DFT results

compound  space group  system  expt.  method  remark  result
WPtMo2S8  P-6m2  -  -  r2SCAN+D3(BJ)-ATM  -  cell volume per atom 18.5 Å^3/atom
IrMgTiZn  F-43m, no. 216  -  -  BLYP  -  ΔE_f -0.59 eV/atom
YNiAl  P-62m  -  -  r2SCAN  -  ab-plane electron-phonon resistivity at room temperature 65.30 micro-ohm cm; phonon resistivity ρ_ph parallel to c at room temperature 23.63 micro-ohm cm; EPC constant λ 0.561; mean free path of electrons at room temperature 3.293 nm
Al3CoSi2Y3  P-62m, no. 189  -  -  r2SCAN+rVV10  -  cell volume per atom 18.7 Å^3/atom
Al3As2BN2  Cm, no. 8  -  -  PET-MAD-S 1.6 (machine-learned potential)  -  bulk modulus B_0 127 GPa
CsRbS  R-3m, no. 166  -  -  PET-OMAD-S (machine-learned potential)  -  lowest optical phonon frequency at Γ (imaginary shown as negative) 40.09 cm^-1
GeSeSnTe  R3m, no. 160  (0001) in-plane biaxial strain of +1.5%  -  HISS  -  calculated bandgap 0.84 eV
LaTiNi2  Amm2  on the lattice of LaScNi2  -  r2SCAN  doubtful: the average over energy may be far from the value at the Fermi level itself, and can even change the other way  density of states within about 0.2 eV of the Fermi energy 0.961 states/eV per atom
Al2Ni4ScTi  P4/mmm, no. 123  same cell size and shape as ScTiCu4Al2  -  HSE06  -  calculated bandgap 0.00 eV
CoAs2O6  P-31m  -  -  r2SCAN+rVV10  not the ground state  cell volume per atom 9.8 Å^3/atom
Au2Pt  C2/m, no. 12  -2.4% strain applied along the [100] axis  -  r2SCAN  -  largest Au–ligand distance in the first coordination shell 2.941 Å; mean transverse normal strain 1.300 %
InAg3  Pmmm  -  -  PBEsol  -  density of states within about 0.2 eV of the Fermi energy 0.298 states/eV per atom; average Fermi velocity 11.26 10⁵ m/s; free-carrier plasma energy averaged over all directions 8.268 eV; direction-averaged resistivity scaling figure of merit (ρ_0λ) 9.343 10⁻¹⁶ Ω m²
AsBi3In4  P-43m, no. 215  -  -  SevenNet-0 (machine-learned potential)  -  Hill-averaged shear modulus G_H 9.85 GPa; VRH Young's modulus 26.90 GPa; elastic stiffness coefficient c11 43.93 GPa; elastic stiffness coefficient c12 28.05 GPa; elastic stiffness coefficient c44 11.38 GPa; Voigt-Reuss-Hill Poisson ratio ν_VRH 0.365
bcc molybdenum  -  +0.5% strain applied along the [110] axis  Mo (Im-3m): product of resistivity and mean free path = 7.7 10⁻¹⁶ Ω m² (film, 295 K, by Fuchs' model, Fuchs-Sondheimer fit of resistivity against thickness); unstrained Mo (Im-3m): plasma energy = 5.78 eV (from infrared Drude fit, optical)  LDA  -  density of states within about 0.2 eV of the Fermi energy 0.627 states/eV per atom; average Fermi velocity 8.128 10⁵ m/s; free-carrier plasma energy averaged over all directions 9.024 eV; direction-averaged resistivity scaling figure of merit (ρ_0λ) 5.732 10⁻¹⁶ Ω m²; ΔE vs. the undeformed cell 0.347 meV per atom; σ (uniaxial, tension positive) 1.591 GPa
C2GaMo4Zn  P-6m2, no. 187  -  -  PET-MAD-S 1.6 (machine-learned potential)  -  ΔE_f -0.07 eV/atom
NaAgPbCdCl6  R3  -  -  HSE06  doubtful: it includes the strain energy of another functional's geometry  ΔH_mix relative to Na2PbCdCl6 (R3) and Ag2PbCdCl6 (R3) -0.129 meV per atom
TaIr  P4/mmm  -  TaIr (Pmma): volume = 15.47 Å³/atom (diffraction)  r2SCAN  -  cell volume per atom 15.8 Å^3/atom
Ag2MgSe4Ti  I-4, no. 82  -  -  r2SCAN  -  cell volume per atom 26.1 Å^3/atom
Ba3S6Ti2  I4/mmm, no. 139  (001) in-plane biaxial strain of +1%  -  rev-vdW-DF2  -  density of states within about 0.4 eV of the Fermi energy 0.643 states/eV per atom; spin polarization around the Fermi energy 14.31 %; largest local spin magnetic moment μ_spin 0.178 μ_B
AlGaNi2  Fm-3m, no. 225  -  -  PBEsol  -  elastic stiffness coefficient c44 116.0 GPa; Voigt-Reuss-Hill Poisson ratio ν_VRH 0.342
La2ZnPtO6  R-3  -  -  PBEsol  -  ε_s 30.2
Se4Sn2Te2Zr  P3m1, no. 156  -  -  rVV10  -  cell volume per atom 28.7 Å^3/atom
AgInSnTe4  I-4, no. 82  -  -  PET-OMat-S (machine-learned potential)  without LO-TO splitting  highest phonon wavenumber at q = 0 (without LO–TO splitting) 176 cm^-1
Ag3BiSe4  P-43m, no. 215  -  -  SevenNet-l3i5 (machine-learned potential)  -  ΔE_f -0.09 eV/atom
B3RbS5  P1, no. 1  -  -  PBEsol  doubtful  hole effective mass m_h* harmonically averaged over directions 2.442 m_e
BiIn4Sb3  P-43m, no. 215  (001) in-plane biaxial strain of +4.5%  -  r2SCAN  -  cell volume per atom 37.4 Å^3/atom
GaGeInTe3  I4mm, no. 107  (100) in-plane biaxial strain of +1%  -  PBEsol  -  lowest optical phonon frequency at Γ (imaginary shown as negative) -26.22 cm^-1
InV3  Pm-3n, no. 223  -  -  PBEsol  doubtful: the cell is unstable against strain in DFT  elastic stiffness coefficient c11 195.5 GPa; elastic stiffness coefficient c12 148.4 GPa; elastic stiffness coefficient c44 -16.72 GPa
BaMg  Pm-3m, no. 221  -  -  LDA  -  cell volume per atom 37.6 Å^3/atom
Fe2Si2Zr  I4/mmm, no. 139  same cell size and shape as GdFe2Si2  -  PBEsol  -  density of states within about 0.2 eV of the Fermi energy 0.765 states/eV per atom
BaPbF6 (barium hexafluoroplumbate(IV))  R-3, no. 148  -  BaPbF6 (R-3m): volume = 15.08 Å³/atom (diffraction)  PBEsol  -  cell volume per atom 15.0 Å^3/atom
HfGeO4 (hafnium germanate)  Cmmm, no. 65  -  -  WC  -  m_e* 0.34 m_e